Sn3SiGeC3 in R3m was studied in PET-OMat-S (machine-learned potential), where its volume equals 17.5 Å³ per atom. When Lu8Te (P-62m) is measured, the volume is 28.74 Å³/atom (diffraction). Lu8Te in P-62m was studied in SevenNet-0 (machine-learned potential), where its volume equals 28.8 Å³ per atom. Pt4Ni2Si3 in Amm2 was studied in AM05, where its volume equals 13.1 Å³ per atom. Experiment gives CdO (Fm-3m) a volume of 12.94 Å³/atom (diffraction). Within rVV10, rock-salt CdO is found to have a volume of 13.7 Å³ per atom. Within PET-MAD-S 1.6 (machine-learned potential), Sc2GaAl3N6 in Cm is found to have a volume of 11.9 Å³ per atom. Ge4S2TeSe in Cm was studied in rev-vdW-DF2, where its volume equals 23.5 Å³ per atom. Within PET-OMAD-S+D3(BJ) (machine-learned potential), ZrMoTeO8 in P3m1 is found to have a volume of 16.5 Å³ per atom. Li4La4Si5Ge in Cm was studied in PET-MAD-S 1.6 (machine-learned potential), where its volume equals 21.2 Å³ per atom. In experiments on MnBi2Te4 (R-3m), the volume is 31.69 Å³/atom (diffraction). MnBi2Te4 in R-3m was studied in SevenNet-0+D3(BJ) (machine-learned potential), where its volume equals 30.5 Å³ per atom. SrSbBr in Fdd2 was studied in PBEsol, where its volume equals 33.4 Å³ per atom. As measured, MgI2 (P-3m1) has a volume of 34.18 Å³/atom (150 K, diffraction). CdI2-type MgI2 in P-3m1 was studied in MACE-MPA-0+D3(BJ) (machine-learned potential), where its volume equals 34.0 Å³ per atom. Ti4CoIr3Sb4 in P-43m was studied in PET-OMat-S (machine-learned potential), where its volume equals 19.0 Å³ per atom. GeTiO3 in P4mm was studied in r2SCAN, where its volume equals 12.6 Å³ per atom. SnGeO4 in P-421m was studied in CHGNet 0.3.0 (machine-learned potential), where its volume equals 11.2 Å³ per atom. Within PET-OMat-S (machine-learned potential), Ge7C in P-43m is found to have a volume of 20.5 Å³ per atom. When Nb3Sb (Pm-3n) is measured, the volume is 18.19 Å³/atom (diffraction). Nb3Sb in Pm-3n was studied in AM05, where its volume equals 17.9 Å³ per atom.